DFT results

crystal, symmetry, system, method, remark, result, observed
Pt3S2Se2Te2, P3m1, "N(S) (site 2 of 2), 1 out of 8", rVV10, -, N(E) within ~0.4 eV of EF 0.334 states/eV per atom, -
heterogenite-3R (HCoO2), -, "(10-10) face, 5.8 Å thick layer", TM, -, vacuum work function 5.76 eV, -
AlB2-type CrB2, -, -, optPBE-vdW, -, N(E) within ~0.4 eV of EF 0.700 states/eV per atom; near-EF spin polarization 42.62 %; maximum local spin moment 1.265 Bohr magnetons, "ordered moment = 0.5 μB (for Cr, in a cycloidal order, by neutron scattering, on a very thin sample)"
AuPS2, Pm, -, PET-OMat-S+D3(BJ) (machine-learned potential), -, K0 29 GPa, -
TaWMo2Se8, P-6m2, "Bi substituting for Mo, 1 in 6", LAK, -, N(E) within ~0.4 eV of EF 0.269 states/eV per atom, -
clinopyroxene MgGeO3, C2/c, "Ag substituting for Mg (site 1 of 2), 1 in 8", r2SCAN, -, net spin magnetic moment per cell 1 Bohr magnetons; maximum local spin moment 0.512 Bohr magnetons, -
GeRhTe3, R-3, "atomically thin sheet, layer number N = 1", HSE06+D3, -, CBM depth below vacuum 4.12 eV, -
NaVF4, P21/c, "(001) surface, 11.0 Å film", HSE06, -, maximum local spin moment 1.613 Bohr magnetons, -
Cs2AgFeCl6, Fm-3m, "(110) face, 14.3 Å thick layer", r2SCAN+rVV10, not the ground state; doubtful: it includes the strain energy of another functional's geometry, surface energy 0.33 J/m², -
WPt6Ag, P4/mmm, "neutral W vacancy, 32-atom cell, from the pure elements", PET-MAD-S 1.6 (machine-learned potential), -, formation energy E_f 1.38 eV, -
CaIn2Ir4Ge4, I-42m, "(100) face, 10.3 Å thick layer", vdW-DF3-opt1, -, calculated electronic band gap 0.00 eV, -
MgAgBi, F-43m, "(110) face, 21.1 Å thick layer", r2SCAN+SOC, doubtful, vacuum work function 4.04 eV, -
V2FePt6, P-62m, "(10-10) face, 6.4 Å thick layer", HSE06, not the ground state, calculated electronic band gap 0.00 eV, -
Heusler TiCu2Al, -, -, r2SCAN, -, N(E) within ~0.4 eV of EF 0.423 states/eV per atom, -
Ir3Co4Pt, P4mm, -, PBEsol, -, magnetization M 0.74 μB/atom, -
TaW3S5Se3, P1, -, HSE06+D3(BJ), -, N(E) within ~0.4 eV of EF 0.189 states/eV per atom, -
Nb4VGe3, I4/mcm, "(101) face, 11.2 Å thick layer", r2SCAN, -, surface energy 2.05 J/m², -
NbMo5Pt2, P-4m2, -, r2SCAN, -, N(E) within ~0.4 eV of EF 1.015 states/eV per atom, -
Ti2N, P-31m, "(11-20) face, 10.2 Å thick layer", PBEsol, -, N(E) within ~0.2 eV of EF 1.087 states/eV per atom, -
Zr5RhZn4, P4/mmm, "neutral B(i), 40-atom supercell, elemental reference states", MACE-MPA-0 (machine-learned potential), -, formation energy E_f 0.57 eV, -
Sn3Ge2Si7, P3m1, "P(Si) (site 7 of 7), 1 out of 21", PBEsol, -, energy of substitution -0.06 eV, -
MoNi5, Cmmm, -, HSE06, -, N(E) within ~0.2 eV of EF 0.461 states/eV per atom, -
Hf2ZrRu3Co3Al3, Imm2, -, LDA, doubtful: it includes the strain energy of another functional's geometry, formation energy referenced to the F-43m phases of HfRuCoAl and ZrRuCoAl 0.401 meV/atom, -
orthorhombic GdVO3, -, "(100) face, 11.2 Å thick layer", r2SCAN, not the ground state, magnetization M 1.80 μB/atom, -